First-principles data

With HSE06, we obtain for HgPb2S2Cl2 [No. 12] (+3% isotropic strain within the (001) plane) a theoretical minimum direct band gap of 3.170 eV, an E(ε) − E(0) of 7.913 meV per atom and a direction-averaged in-plane stress σ_ip (positive for tension) of 1.260 GPa. With PBEsol, we obtain for SrMoO4 (strontium molybdate) [No. 15] (at the lattice parameters of HgMoO4) a theoretical VBM–CBM gap of 2.97 eV. Calculations on AlAgMg2Te4 [No. 121] (-1.5% isotropic strain within the (100) plane) with HSE06 yield a theoretical minimum direct band gap of 2.649 eV, a directionally averaged hole effective mass (harmonic mean) of 0.473 m_0, an E(ε) − E(0) of 1.778 meV per atom and a direction-averaged in-plane stress σ_ip (positive for tension) of -0.691 GPa. Calculations on GaCoOsZr [No. 216] with PET-OMat-S (machine-learned potential) yield a polycrystalline longitudinal sound velocity of 4.952 km/s, a polycrystalline shear wave velocity of 2.486 km/s and a θ_D^el of 336.1 K. Calculations on NiCoMn5 [No. 160] (+2% isotropic strain within the (0001) plane) with r²SCAN+rVV10 yield a density of electronic states g(E) within roughly 0.2 eV on either side of the Fermi level of 1.370 states/eV per atom, an E(ε) − E(0) of 15.61 meV per atom and a direction-averaged in-plane stress σ_ip (positive for tension) of 11.59 GPa. With r²SCAN, we obtain for PdIr3Ce2Si4 [No. 115] (remark: doubtful: the average over energy may be far from the value at the Fermi level itself, and can even change the other way) a density of electronic states g(E) within roughly 0.2 eV on either side of the Fermi level of 0.778 states/eV per atom. With SevenNet-l3i5 (machine-learned potential), we obtain for Al4SiO4 [No. 36] a volume per atom of 15.9 Å³/atom. With LDA, we obtain for C16H4Cl4N4 [No. 2] (remark: doubtful: it includes the strain energy of another functional's geometry) a heat of formation of 0.06 eV atom⁻¹. With LDA, we obtain for CsICl6 [R-3] a theoretical VBM–CBM gap of 2.24 eV. Calculations on ZnTe (zinc telluride) [No. 87] with r²SCAN yield a volume per atom of 34.0 Å³/atom. In the lab, ZnTe (F-43m) shows a volume of 28.08 Å³/atom (diffraction). With PET-MAD-S 1.6 (machine-learned potential), we obtain for Mo2InKO8 [No. 164] a lowest zone-centre optic mode frequency (negative when imaginary) of 26.36 cm⁻¹. Calculations on Rh2UGe2 [No. 139] (under uniaxial strain of +0.8% in the [100] direction) with PBEsol yield a density of electronic states g(E) within roughly 0.4 eV on either side of the Fermi level of 1.602 states/eV per atom, a highest spin moment of any atom of 1.955 μB, an E(ε) − E(0) of 0.315 meV per atom and a uniaxial stress σ (positive in tension) of 0.839 GPa.